{"compound": "Cs2VBr4", "space_group": "I4/mmm", "method": "HSE06", "calculated lowest direct bandgap [eV]": 3.79}
{"compound": "CsK2MnBr5", "space_group": "I4/mcm, No. 140", "method": "r²SCAN+U+rVV10", "calculated lowest direct bandgap [eV]": 4.23}
{"compound": "Ba3ScRhO6", "space_group": "R-3c, No. 167", "method": "HSE06", "calculated lowest direct bandgap [eV]": 4.08, "calculated SOC-corrected band gap [eV]": 4.03}
{"compound": "Sr2CoSbO6", "space_group": "P2_1/c, No. 14", "method": "HSE06", "calculated lowest direct bandgap [eV]": 2.84, "calculated SOC-corrected band gap [eV]": 2.80}
{"compound": "SrAl2TeO6", "space_group": "C2/c, No. 15", "method": "r2SCAN", "calculated lowest direct bandgap [eV]": 3.86, "calculated SOC-corrected band gap [eV]": 3.78}
{"compound": "HfVO4F", "space_group": "C2/m, No. 12", "method": "HSE06", "calculated lowest direct bandgap [eV]": 4.47, "calculated SOC-corrected band gap [eV]": 4.29, "calculated direct gap E_g,dir with spin-orbit coupling included [eV]": 4.47}
{"compound": "EuPd2(SO4)4", "space_group": "C2/m, No. 12", "method": "HSE06", "calculated lowest direct bandgap [eV]": 0.32}
{"compound": "C24H26Br2Si2", "space_group": "P-1, No. 2", "method": "HSE06", "calculated lowest direct bandgap [eV]": 2.95, "calculated SOC-corrected band gap [eV]": 2.92}
{"compound": "C12H9ClMnN8", "space_group": "P-1, No. 2", "method": "HSE06", "calculated lowest direct bandgap [eV]": 2.20}
{"compound": "C10H10BrF6N2P", "space_group": "P2_1/c, No. 14", "method": "HSE06", "calculated lowest direct bandgap [eV]": 4.87, "calculated SOC-corrected band gap [eV]": 4.85}
{"compound": "DyBi2O4Br", "space_group": "P4/mmm, No. 123", "method": "HSE06", "remark": "4f levels left out", "calculated lowest direct bandgap [eV]": 2.84, "calculated SOC-corrected band gap [eV]": 2.12, "calculated direct gap E_g,dir with spin-orbit coupling included [eV]": 2.68}
{"compound": "Ba2Pt(OH)8", "space_group": "Pbca, No. 61", "method": "HSE06", "calculated lowest direct bandgap [eV]": 4.40, "calculated SOC-corrected band gap [eV]": 4.37, "calculated direct gap E_g,dir with spin-orbit coupling included [eV]": 4.37}
{"compound": "K3NaRu2O8", "space_group": "C2/c", "method": "r2SCAN", "calculated lowest direct bandgap [eV]": 1.26}
{"compound": "O1-CoO2", "space_group": "P-3m1, No. 164", "method": "HSE06", "calculated lowest direct bandgap [eV]": 2.70}
{"compound": "GaAl3N4", "space_group": "Pmn2_1, No. 31", "method": "GW (G0W0 from r²SCAN)", "calculated lowest direct bandgap [eV]": 5.59, "quasiparticle residue at the top of the valence band": 0.80, "quasiparticle weight at the conduction band minimum": 0.83, "calculated SOC-corrected band gap [eV]": 5.59, "calculated direct gap E_g,dir with spin-orbit coupling included [eV]": 5.59, "experimental value": "Al0.75Ga0.25N (alloy, wurtzite, P63mc): band gap 5.25 eV (film, 300 K, deep-UV photoluminescence)"}
{"compound": "CdCl2-type MnCl2", "method": "HSE06", "calculated lowest direct bandgap [eV]": 4.78}